DFT results

crystal, space group, system, theory, remark, result, experimental value
L12 Ni3Fe, Pm-3m, "neutral H interstitial, 32-atom cell", DFT-PBE, doubtful, net spin magnetic moment per cell 38.29 Bohr magnetons, -
AlB4SiTa6, "C2/m, No. 12", -, DFT (LDA), -, "near-Fermi-level density of states (DOS, window half-width ≈ 0.4 eV) 0.365 states/eV per atom", -
bismuth pentafluoride (BiF5), "I4/m, No. 87", "neutral H interstitial (H(i)), Bi-rich environment, 24 atoms per supercell", PBE+D3(BJ), -, defect formation energy -1.89 eV, -
Ba3S6Sr, "Imm2, No. 44", -, PBEsol+D3(BJ), -, volume per atom 25.7 Å^3/atom, -
zinc blende gadolinium monoxide, -, "Zr incorporated on the Gd sublattice (ZrGd), sublattice concentration 1/16", HSEsol, "doubtful: the k-mesh, or the interpolation on it, may be too coarse", net spin magnetic moment per cell 112.3 Bohr magnetons, -
Ba6O2PbSn, "P4/mmm, No. 123", -, DFT-PBE, -, calculated electronic band gap 0.00 eV, -
In4AlP5, I-4, "Te substituting for P (next to 4 In), 1 in 15", DFT-PBEsol, -, unit-cell parameter a 9.252 angstrom; length of lattice vector c 5.838 angstrom; mean distance between the dopant and its 4 nearest neighbours 2.846 angstrom; atomic volume change ΔΩ/Ω_0 2.987 %, -
hafnium oxide (HfO2), "P42/nmc, No. 137", "neutral Hf-site vacancy (VHf), 24-atom supercell", DFT-PBEsol, -, average outward displacement of the defect's nearest neighbors 0.063 angstrom; largest displacement of a host atom 0.272 angstrom, -
Mo2S5Ta2Te3, "Cm, No. 8", "Cl incorporated on the S sublattice (ClS) (site 3 of 5), sublattice concentration 1/10", PBE+D3(BJ), -, energy of substitution -0.20 eV, -
Al2InN3, "Cmc21, No. 36", "(110) facet, 4.9 Å slab", PW91, -, valence band maximum below the vacuum level 4.86 eV, -
indium (In), "Im-3m, No. 229", "(110) facet, 16.2 Å slab", DFT-PBE, -, γ_surf 0.32 J/m², "In (phase not stated): mean surface energy = 0.674 J/m² (high temperature, printed temperature unit doubtful)"
AsCd, "Pbca, No. 61", -, DFT-PBEsol, -, unit-cell parameter a 5.949 angstrom; b lattice parameter 7.797 angstrom; length of lattice vector c 8.004 angstrom; calculated density 6.703 g cm⁻³; mean nearest-neighbor separation 2.541 angstrom; minimum nearest-neighbour distance 2.457 angstrom, "a = 5.993, b = 7.819, c = 8.011 Å (powder, X-ray diffraction, on the paper's own axes), density = 6.63 g/cm³ (orthorhombic)"
trigonal kalsilite (AlKO4Si), -, -, PBE0, -, calculated largest E_g near the Fermi energy 7.104 eV; calculated energy of the lowest unoccupied state relative to the highest occupied state 7.104 eV, -
Al4RhRu3, "Im-3m, No. 229", "neutral Al-on-Rh antisite defect (AlRh), 32-atom supercell", DFT-PBEsol, doubtful, "near-Fermi-level density of states (DOS, window half-width ≈ 0.4 eV) 0.633 states/eV per atom", -
diamond cubic silicon, "Fd-3m, No. 227", "(001) facet, slab thickness 6.8 Å, H-passivated", hybrid DFT (HSE06), -, calculated minimum direct energy gap 2.410 eV, bulk Si (Fd-3m): smallest direct gap = 3.4 eV (300 K)
TiNbSi4, Amm2, "neutral Ti vacancy, 30-atom cell, from the pure elements", DFT-PBEsol, -, defect formation energy 2.14 eV, -
L10 CuNi, "P4/mmm, No. 123", "(110) facet, 3.4 Å slab", DFT (LDA), doubtful, "near-Fermi-level density of states (DOS, window half-width ≈ 0.2 eV) 1.786 states/eV per atom", -
Ti2TaNbSi8, Pm, -, PET-MAD-S 1.6 (machine-learned potential), -, volume per atom 14.4 Å^3/atom, -
Ni3Sn4, "C2/m, No. 12", "(001) facet, 15.3 Å slab", PW91, -, "near-Fermi-level density of states (DOS, window half-width ≈ 0.2 eV) 0.556 states/eV per atom", -
BaF8Sr3, "Pm-3m, No. 221", "neutral interstitial Ba (Ba(i)), 24-atom simulation cell, with respect to the elemental phases", DFT (r2SCAN), -, defect formation energy 4.68 eV, -
C15 Cr2Nb, -, "Mn incorporated on the Cr sublattice (MnCr), sublattice concentration 1/16", DFT (LDA), doubtful: it includes the strain energy of another functional's geometry, energy of substitution -0.20 eV, -
HfTiO4, I41md, "(110) surface, 7.1 Å film", HSEsol, -, electron affinity (EA) 4.59 eV, -
Ge3N8Sn3, "Imm2, No. 44", "Bi incorporated on the Ge sublattice (BiGe) (4-fold site), sublattice concentration 1/6", PET-OMAD-S (machine-learned potential), -, energy of substitution 1.94 eV, -
MgO2Zn, "Cm, No. 8", "(010) facet, 4.9 Å slab", PET-OMat-S (machine-learned potential), -, γ_surf 1.16 J/m², -
BaPtSb, "P-6m2, No. 187", "neutral Pt-site vacancy (VPt), 24-atom supercell", DFT (r2SCAN), -, average outward displacement of the defect's nearest neighbors 0.029 angstrom; largest displacement of a host atom 0.029 angstrom, -
HfSi8Ti3, "C2, No. 5", -, MS2, -, "near-Fermi-level density of states (DOS, window half-width ≈ 0.4 eV) 0.269 states/eV per atom", -
RhS4Ta, -, isolated sheet, DFT-PBE, -, mean nearest-neighbor separation 2.388 angstrom; height difference Δz between the highest and lowest atoms 3.248 angstrom; unit-cell parameter a 3.465 angstrom; b lattice parameter 11.45 angstrom; S–neighbour distance averaged over the 3 closest atoms 2.437 angstrom, -
BaRh2, "Fd-3m, No. 227", "neutral Rh-site vacancy (VRh), Ba-rich environment, 24 atoms per supercell", DFT-PBEsol, doubtful, defect formation energy 0.50 eV, -
In3N4Sc, "Pm, No. 6", "C incorporated on the N sublattice (CN) (site 3 of 4), 6.25% C doping", DFT (r2SCAN), -, net spin magnetic moment per cell 1 Bohr magnetons; largest single-site spin moment (m_max) 0.272 Bohr magnetons, -
wurtzite cadmium sulfide, -, "(10-10) facet, 14.6 Å slab", DFT (r2SCAN), -, electron affinity (EA) 4.45 eV, CdS (P63mc): electron affinity = 4.5 eV
Hf2S, P63/mmc, -, PET-OMAD-S (machine-learned potential), -, volume per atom 18.9 Å^3/atom, -
AlCo2Nb, "P4/mmm, No. 123", "neutral Nb-site vacancy (VNb), 32-atom supercell", DFT-PBEsol, -, average outward displacement of the defect's nearest neighbors -0.108 angstrom; largest displacement of a host atom 0.333 angstrom, -